Calculations on VCl₃ (vanadium(III) chloride) [R3̄, No. 148] with PBE+D3(BJ) yield a lattice constant a of 5.933 Å, a lattice constant c of 17.27 Å, a density of 2.976 g/cm³, a mean distance to the nearest neighbour of 2.367 Å and a mean spacing of the layers of 5.758 Å. When VCl3 (R-3) is measured, a = 6.01, c = 17.34 Å (single crystal) and the density is 2.87 g/cm³ (X-ray density).

With DFT-PBE, we obtain for Pb2ZrTiO6 [Amm2] a lattice constant a of 4.013 Å, a lattice constant b of 8.007 Å and a lattice constant c of 8.934 Å.

With DFT-PBE, we obtain for matlockite-type barium hydride chloride a lattice constant a of 4.419 Å, a lattice constant c of 7.279 Å, a density of 4.059 g/cm³, a mean distance to the nearest neighbour of 2.868 Å and a shortest distance between two atoms of 2.674 Å. As measured, BaHCl (P4/nmm) has a = 4.394 Å (powder, Guinier X-ray diffraction) and a density of 4.15 g/cm³ (PbFCl type).

With DFT-PBEsol, we obtain for Bi incorporated on the Ge sublattice (Bi_Ge) in GeSi₄ [Cm, No. 8] (on 1 of 6 sublattice sites) a lattice constant a of 6.770 Å, a lattice constant b of 19.42 Å, a lattice constant c of 3.898 Å, a mean distance from the doped site to its 4 nearest neighbours of 2.660 Å and a change in volume per atom of 1.891 %.

Calculations on AlIn₅P₂As₃Sb [P1, No. 1] with DFT-r2SCAN yield a lattice constant a of 6.997 Å, a lattice constant b of 7.375 Å, a lattice constant c of 7.376 Å, a density of 5.075 g/cm³, a mean distance to the nearest neighbour of 2.537 Å and a mean distance from P to its 4 nearest neighbours of 2.554 Å.

With DFT-PBEsol, we obtain for YbH₂ (ytterbium dihydride) [Pnma, No. 62] a lattice constant a of 5.625 Å, a lattice constant b of 3.481 Å, a lattice constant c of 6.558 Å, a density of 9.057 g/cm³, a mean distance to the nearest neighbour of 2.233 Å and a shortest distance between two atoms of 2.172 Å. In the lab, YbH2 (Pnma) shows a = 5.875, b = 3.565, c = 6.781 Å (diffraction, on the paper's own axes) and a density of 8.09 g/cm³ (orthorhombic).

With DFT-r2SCAN, we obtain for Cs₂AgAlCl₆ (cesium silver aluminum chloride) [Fm3̄m, No. 225] a lattice constant a of 10.23 Å.

Calculations on Sc incorporated on the Ti sublattice (Sc_Ti) (site 1 of 2) in BaSrTi₂O₆ (BST50) [Cm, No. 8] (on 1 of 6 sublattice sites) with DFT-PBEsol yield a lattice constant a of 5.615 Å, a lattice constant b of 5.614 Å, a lattice constant c of 7.940 Å, a mean distance from the doped site to its 6 nearest neighbours of 2.070 Å and a change in volume per atom of 2.185 %.